formula & symmetry & case & functional & remark & result & experiment \\
\hline
Cr3Si-type RhNb$_3$ & - & +3% uniaxial strain along [110] & GGA-PBE & - & cell volume per atom 17.3 Å³ per atom & unstrained RhNb3 (Pm-3n): volume = 16.73 Å³/atom (diffraction) \\
SnGe6Pb & Pm & - & MACE-MPA-0 (machine-learned potential) & - & cell volume per atom 26.9 Å³ per atom & - \\
Ta$_2$ZrC$_3$ & C2/m & +0.75% biaxial strain in the (001) plane & GGA-PBEsol & - & d$_{max}$ from Ta to its first coordination shell 2.271 Å; out-of-plane strain ε$_⊥$ for the (001) orientation -0.512 % & - \\
Al$_2$MgSe$_4$ & - & nanosheet & GGA-PBE & - & E$_{vac}$ − E$_{VBM}$ 4.68 eV & - \\
Si5C4Ge & R3m & at 4 GPa & GGA-PBEsol & doubtful: the cell's symmetry or starting geometry may have kept it from a lower structure & cell volume per atom 12.0 Å³ per atom & - \\
ScSbS$_3$ & C2/m & - & PBE+D3(BJ) & - & harmonic average of the effective mass of holes over crystal directions 1.139 m_0 & - \\
NiPdGe$_2$ & Pmn2$_1$ & -2.4% biaxial strain in the (010) plane, other dimensions held & GGA-PBE & - & ⟨d$_{NN}$⟩ 2.405 Å; shortest Ge–neighbor distance in the first coordination shell 2.404 Å; d$_{max}$ from Ge to its first coordination shell 2.868 Å & - \\
ordered GaAs$_{0.75}$P$_{0.25}$ & Cm & -2% biaxial strain in the (001) plane & LDA & - & electron effective mass m* 0.13 m_0 & GaAs0.75P0.25 (alloy, F-43m): electron mass = 0.15 m_e (5.7e+18 carriers per cm³, 300 K, n-type, reflectivity and Faraday rotation) \\
In$_3$PAs$_2$ & P3m1 & -2% uniaxial strain along [0001] & GFN1-xTB (tight binding) & - & wavenumber of the lowest-lying optical phonon at the Brillouin zone centre (negative if imaginary) 15.74 cm^-1 & - \\
Sn$_3$TiS$_8$ & R$\bar{3}$m & on the lattice of ZrSn3S8 & HSEsol & - & calculated band-gap energy 1.22 eV & - \\
ordered WSe$_{1.5}$Te$_{0.5}$ & - & nanosheet, +1.6% biaxial strain in its plane & r²SCAN+SOC & - & electron effective mass m* 0.38 m_0 & - \\
Eu2SmAl & Imma & - & PBE+U & - & a-axis lattice constant 7.049 Å; b 10.26 Å; c-axis lattice parameter 7.358 Å & - \\